rock-salt ILi was studied in PBE, where its isotropic Poisson ratio (VRH) equals 0.240, its longitudinal sound velocity v$_l$ (polycrystalline) equals 2.985 km/s, its polycrystalline shear wave velocity equals 1.745 km/s and its θ$_D$ from elastic constants equals 191.4 K. As measured, it has a Poisson's ratio of 0.262 (NaCl structure, polycrystal, 298 K, Voigt-Reuss-Hill average of single-crystal constants, from single-crystal elastic constants), a longitudinal speed of sound of 2.846 km/s (isotropic speed), a transverse speed of sound of 1.609 km/s (NaCl structure, polycrystal, derived from elastic constants and density, VRH average) and a Debye temperature of 178 K (rocksalt, from elastic constants, low-temperature limit).
Within PBEsol, trigonal AlB$_2$N$_2$P (space group #156) (remark: without LO-TO splitting) is found to have a highest phonon wavenumber at q = 0 (without LO–TO splitting) of 1040 cm^-1.
Within LDA, cubic Pd$_2$Si (space group #225) is found to have an enthalpy of formation of -0.7 eV per atom. When Pd2Si (P-62m) is measured, the formation enthalpy is -240 kJ/mol (298 K).
Within GFN1-xTB (tight binding), omega-phase Ti is found to have a lowest q = 0 optical phonon frequency ν$_{opt}$ (minus sign if imaginary) of -48.76 cm^-1.
Within PBE, trigonal CaCd$_2$P$_2$ (space group #164) is found to have a computed VBM–CBM gap of 1.0 eV. In the lab, it shows a band gap of 1.58 eV (powder, photoluminescence).
Within LDA, wurtzite MgTe is found to have a computed VBM–CBM gap of 2.4 eV. In the lab, it shows a band gap of 3.49 eV (β, wurtzite, direct).
cubic Ca$_3$Cl$_3$P (+3% (001) biaxial strain) was studied in PBEsol, where its lowest q = 0 optical phonon frequency ν$_{opt}$ (minus sign if imaginary) equals 72.12 cm^-1, its Tr(κ$_L$)/3 at room temperature equals 3.170 W m⁻¹ K⁻¹, its in-plane (⊥ c) lattice thermal conductivity at room temperature equals 2.737 W m⁻¹ K⁻¹, its lattice thermal conductivity parallel to c (300 K) equals 4.037 W m⁻¹ K⁻¹ and its mean phonon thermal conductivity κ$_{ph}$ at room temperature, excluding phonon-isotope scattering equals 3.211 W m⁻¹ K⁻¹.
AlB2-type B$_2$Ti (space group #191) (+1% (0001) biaxial strain) was studied in PBEsol, where its lattice parameter a equals 3.048 Å, its c equals 3.170 Å, its crystallographic density D$_x$ equals 4.525 g/cc, its average distance from each atom to its closest neighbor equals 1.962 Å, its min. B–1NN distance equals 1.759 Å and its distance from boron to the furthest atom in its first coordination sphere equals 1.759 Å. In experiments on unstrained B2Ti (P6/mmm), a = 3.029, c = 3.229 Å (powder, 300 K, X-ray diffraction) and the density is 4.5 g/cm³ (pore-free).